Computed values

rock-salt AgCl (Fm-3m), +3% biaxial strain in the (110) plane by DFT (PBEsol) -> mass density 5.815 g cm⁻³, mean nearest-neighbour (NN) spacing 2.705 Å, shortest bond length from Ag to its first coordination sphere 2.705 Å, maximum first-shell Ag–neighbour separation r_max 2.804 Å, out-of-plane strain normal to (110) -4.413 % [measured: unstrained AgCl (face centered cubic, Fm-3m): density = 5.56 g/cm³]
hexagonal TaAs (P-62m, no. 189) by DFT (PBE) -> mass density 10.48 g cm⁻³, mean nearest-neighbour (NN) spacing 2.539 Å, a-axis lattice constant 6.517 Å, unit-cell edge length c 3.308 Å, average nearest-neighbor distance at the 5-coordinate As site 2.594 Å
SnSi2 (I4/mmm) by DFT (PBEsol) -> mass density 5.138 g cm⁻³, mean nearest-neighbour (NN) spacing 2.670 Å, a-axis lattice constant 3.334 Å, shortest interatomic distance involving Sn 2.980 Å
rhombohedral Na2TaNO6 (R32, no. 155) by DFT (PBEsol) -> mass density 3.880 g cm⁻³, mean nearest-neighbour (NN) spacing 1.679 Å, a-axis lattice constant 5.601 Å, unit-cell edge length c 15.92 Å, average nearest-neighbor distance at the 3-coordinate Ta site 1.806 Å
Sc2Ni2SnSe (R3m) by DFT (PBEsol) -> mass density 6.413 g cm⁻³, mean nearest-neighbour (NN) spacing 2.528 Å, a-axis lattice constant 4.209 Å, unit-cell edge length c 20.51 Å, average nearest-neighbor distance at the 4-coordinate Se site 2.555 Å
cubic ordered SrZr0.5Ti0.5O3 (Fm-3m, no. 225), uniaxial strain ε = -1% along [001] by r2SCAN meta-GGA -> mass density 5.239 g cm⁻³, mean nearest-neighbour (NN) spacing 2.138 Å, shortest bond length from Ti to its first coordination sphere 1.934 Å, maximum first-shell Ti–neighbour separation r_max 1.961 Å, average transverse strain 0.215 %
triclinic SnSSe (P1, no. 1) by DFT (PBEsol) -> mass density 4.420 g cm⁻³, mean nearest-neighbour (NN) spacing 2.459 Å, a-axis lattice constant 6.566 Å, b 6.643 Å, unit-cell edge length c 8.152 Å, average nearest-neighbor distance at the 4-coordinate Sn site 2.480 Å
orthorhombic ordered Nb0.75Ta0.25O2 (C222, no. 21) by DFT (PBEsol) -> mass density 6.940 g cm⁻³, mean nearest-neighbour (NN) spacing 1.992 Å, a-axis lattice constant 5.671 Å, b 8.730 Å, unit-cell edge length c 5.680 Å, average nearest-neighbor distance at the 6-coordinate Ta site 2.009 Å
B2 BaS by DFT (PBE) -> mass density 4.905 g cm⁻³, mean nearest-neighbour (NN) spacing 3.340 Å, a-axis lattice constant 3.856 Å, shortest interatomic distance involving Ba 3.340 Å [measured: BaS (cubic, Fm-3m): density = 4.25 g/cm³ (298 K)]
tetragonal ordered Mg0.5Zn0.5S (P4/mmm, no. 123) by r2SCAN meta-GGA -> mass density 3.786 g cm⁻³, mean nearest-neighbour (NN) spacing 2.564 Å, a-axis lattice constant 3.626 Å, unit-cell edge length c 5.130 Å, average nearest-neighbor distance at the 6-coordinate Zn site 2.564 Å
PbSnO3 (I4/m) by DFT (PBEsol) -> mass density 7.296 g cm⁻³, mean nearest-neighbour (NN) spacing 2.041 Å, a-axis lattice constant 13.20 Å, unit-cell edge length c 3.909 Å, shortest interatomic distance involving Pb 2.240 Å [measured: PbSnO3 (phase not stated): density = 8.1 g/cm³]
rhombohedral K2Nb2O3Se3 (R3m, no. 160) by DFT (PBE) -> mass density 4.745 g cm⁻³, mean nearest-neighbour (NN) spacing 2.427 Å, a-axis lattice constant 6.242 Å, unit-cell edge length c 17.08 Å, average distance from the K site to its first coordination shell 3.145 Å
trigonal TiO2 (P3221, no. 154) by DFT (PBEsol) -> mass density 2.242 g cm⁻³, mean nearest-neighbour (NN) spacing 1.810 Å, a-axis lattice constant 5.714 Å, unit-cell edge length c 6.277 Å, shortest interatomic distance involving Ti 1.810 Å [measured: TiO2 (α): density = 4.14 g/cm³]
orthorhombic Co4HfTaGe4 (Cmmm, no. 65) by DFT (PBEsol) -> mass density 10.72 g cm⁻³, mean nearest-neighbour (NN) spacing 2.387 Å, a-axis lattice constant 5.247 Å, b 9.965 Å, unit-cell edge length c 5.248 Å, average nearest-neighbor distance at the 16-coordinate Ta site 2.991 Å
monoclinic PbLa2ZrO6 (P21/c, no. 14) by DFT (PBEsol) -> mass density 7.017 g cm⁻³, mean nearest-neighbour (NN) spacing 2.200 Å, a-axis lattice constant 9.568 Å, b 5.572 Å, unit-cell edge length c 5.968 Å, interaxial angle β in the conventional cell 90.63 deg
SbIn2Bi3 (P-6m2) by DFT (PBE) -> mass density 8.356 g cm⁻³, mean nearest-neighbour (NN) spacing 3.177 Å, a-axis lattice constant 4.316 Å, unit-cell edge length c 12.05 Å, average nearest-neighbor distance at the 6-coordinate Bi site 3.201 Å
alpha-Sn, +1% isotropic strain within the (001) plane by DFT (PBEsol) -> mass density 5.629 g cm⁻³, mean nearest-neighbour (NN) spacing 2.834 Å, shortest bond length from Sn to its first coordination sphere 2.834 Å, maximum first-shell Sn–neighbour separation r_max 2.834 Å, out-of-plane strain normal to (001) -1.036 % [measured: unstrained Sn (grey, Fd-3m): density = 5.76 g/cm³ (298 K)]
trigonal Au3NiSn4 (P-3m1, no. 164) by DFT (PBEsol) -> mass density 11.24 g cm⁻³, mean nearest-neighbour (NN) spacing 2.686 Å, a-axis lattice constant 4.199 Å, unit-cell edge length c 10.88 Å, average nearest-neighbor distance at the 8-coordinate Ni site 2.639 Å
beta-SiC by DFT (PBE) -> mass density 3.171 g cm⁻³, mean nearest-neighbour (NN) spacing 1.896 Å, a-axis lattice constant 4.379 Å, average nearest-neighbor distance at the 4-coordinate Si site 1.896 Å [measured: density = 3.2 g/cm³ (cubic, 298 K), a = 4.359 Å (β (fcc))]
InAlN2 (P3m1) by DFT-LDA -> mass density 5.608 g cm⁻³, mean nearest-neighbour (NN) spacing 1.937 Å, a-axis lattice constant 3.278 Å, unit-cell edge length c 5.404 Å, average nearest-neighbor distance at the 4-coordinate In site 2.097 Å
rhombohedral ordered K0.5Li0.5Ta0.5Nb0.5O3 (R3, no. 146) by DFT (PBEsol) -> mass density 5.627 g cm⁻³, mean nearest-neighbour (NN) spacing 2.004 Å, a-axis lattice constant 5.529 Å, unit-cell edge length c 13.90 Å, average nearest-neighbor distance at the 6-coordinate K site 2.685 Å
stannite-type Cu2CdSnSe4 by DFT (PBE) -> mass density 5.510 g cm⁻³, mean nearest-neighbour (NN) spacing 2.499 Å, a-axis lattice constant 5.916 Å, unit-cell edge length c 11.61 Å, average nearest-neighbor distance at the 4-coordinate Cd site 2.686 Å [measured: density = 5.75 g/cm³ (tetragonal, experimental density), a = 5.819 Å (tetragonal)]
trigonal CdBeSeTe (P3m1, no. 156) by DFT (PBEsol) -> mass density 5.452 g cm⁻³, mean nearest-neighbour (NN) spacing 2.458 Å, a-axis lattice constant 4.063 Å, unit-cell edge length c 6.987 Å, average nearest-neighbor distance at the 4-coordinate Be site 2.417 Å
Ge2C (Fd-3m) by DFT (PBE) -> mass density 5.782 g cm⁻³, mean nearest-neighbour (NN) spacing 2.201 Å, a-axis lattice constant 8.974 Å, average nearest-neighbor distance at the 3-coordinate Ge site 2.201 Å
HfPtSi (Pnma) by DFT (PBE) -> mass density 13.70 g cm⁻³, mean nearest-neighbour (NN) spacing 2.568 Å, a-axis lattice constant 6.588 Å, b 3.908 Å, unit-cell edge length c 7.566 Å, average nearest-neighbor distance at the 15-coordinate Hf site 3.048 Å [measured: a = 6.55, b = 3.881, c = 7.505 Å (quoted from experiment, on the paper's own axes)]
tetragonal GeBiSbS4 (I-4m2, no. 119) by DFT (PBE) -> mass density 5.197 g cm⁻³, mean nearest-neighbour (NN) spacing 2.757 Å, a-axis lattice constant 5.569 Å, unit-cell edge length c 10.96 Å, average distance from the S site to its first coordination shell 2.776 Å
tetragonal CdBrI (P-4m2, no. 115) by PBE+D3(BJ) -> mass density 4.817 g cm⁻³, a-axis lattice constant 4.292 Å, average nearest-neighbor distance at the 4-coordinate Cd site 2.725 Å
rhombohedral LaScAl2O6 (R32, no. 155) by DFT (PBE) -> mass density 5.251 g cm⁻³, mean nearest-neighbour (NN) spacing 1.979 Å, a-axis lattice constant 5.301 Å, unit-cell edge length c 13.01 Å, average nearest-neighbor distance at the 3-coordinate Sc site 2.106 Å
trigonal ScLuIn2O6 (P-3m1, no. 164) by DFT (PBE) -> mass density 6.631 g cm⁻³, mean nearest-neighbour (NN) spacing 2.142 Å, a-axis lattice constant 3.562 Å, unit-cell edge length c 12.44 Å, average nearest-neighbor distance at the 5-coordinate In site 2.101 Å
rhombohedral WTeO6 (R-3, no. 148) by DFT (PBE) -> mass density 6.617 g cm⁻³, mean nearest-neighbour (NN) spacing 1.919 Å, a-axis lattice constant 5.171 Å, unit-cell edge length c 13.25 Å, average nearest-neighbor distance at the 2-coordinate O site 1.923 Å
rhombohedral Pb2HfSnO6 (R3m, no. 160) by DFT (PBE) -> mass density 9.248 g cm⁻³, mean nearest-neighbour (NN) spacing 2.139 Å, a-axis lattice constant 5.867 Å, unit-cell edge length c 14.59 Å, average nearest-neighbor distance at the 6-coordinate Hf site 2.092 Å
ZnSnO3 (R32) by DFT (PBEsol) -> mass density 6.768 g cm⁻³, mean nearest-neighbour (NN) spacing 2.029 Å, a-axis lattice constant 5.270 Å, unit-cell edge length c 14.21 Å, average nearest-neighbor distance at the 6-coordinate Zn site 2.146 Å